Computed values

HSEsol run on ordered AlSb0.25As0.75 (P-43m) finished: computed least direct gap = 1.30 eV, computed band gap with spin-orbit coupling = 1.15 eV, density = 3.93 g/cm³, energy above competing phases = 29 meV/atom
r2SCAN run on Co5 Nb1 Ti4 (P4/mmm), (215) face finished: surface energy = 2.66 J/m2
r²SCAN+U run on Mg30CdCoO32 (P4/mmm) (remark: the magnetic order is undecided) finished: largest atomic moment = 2.61 μB, magnetisation = 0.06 T, lead of parallel spins over the best other order = 0.0 meV per magnetic atom
r2SCAN run on Al1 Ga1 La2 O6 (R-3) finished: static dielectric constant = 27.5
r²SCAN+rVV10 run on Pb(OH)Br (C2/m) finished: density = 6.71 g/cm³, energy above competing phases = -40 meV/atom, cohesive energy = 3.63 eV/atom [experiment: Pb(OH)Br (rhombic (laurionite-type, bromolaurionite), Pnma): density = 6.721 g/cm³ (single crystal, 292 K, printed as specific gravity)]
r²SCANh run on tricalcium aluminate (I4/mmm) (remark: without LO-TO splitting) finished: highest zone-center phonon = 791 cm-1
HSE06 run on Li1 Nd1 O2 (P2_1/c) (remark: 4f levels left out) finished: computed band gap = 5.05 eV
r2SCAN run on otavite (CdCO3) (R-3c) (remark: without LO-TO splitting) finished: highest zone-center phonon = 1404 cm-1 [experiment: highest zone-centre phonon = 1393 cm⁻¹ (powder, Raman at ambient conditions)]
r²SCAN+rVV10 run on Fe1 Nb8 (R-3) finished: density = 8.60 g/cm³, energy above competing phases = 61 meV/atom, cohesive energy = 6.51 eV/atom, states at Fermi level = 1.03 per eV per atom
r²SCAN+rVV10 run on Hg5 Pb1 (Pmmn), (001) face finished: surface energy = 0.50 J/m2
r²SCAN+rVV10 run on Nd4 O4 Se3 (Amm2) finished: formation energy = -3.06 eV/atom
r2SCAN run on Au2 Sn1 Tm2 (P4_2/mnm) finished: ratio of the second-greatest to the greatest of the three principal plasma energies = 0.70, share of sunlight that a flat surface absorbs = 37 %, transmittance of daylight through a film 10 nm thick = 19 %, plasmonic quality −ε1/ε2 at 633 nm = 0.00, reflectance at 633 nm = 59 %, contrast of the reflectance between polarisations at 633 nm = 11 points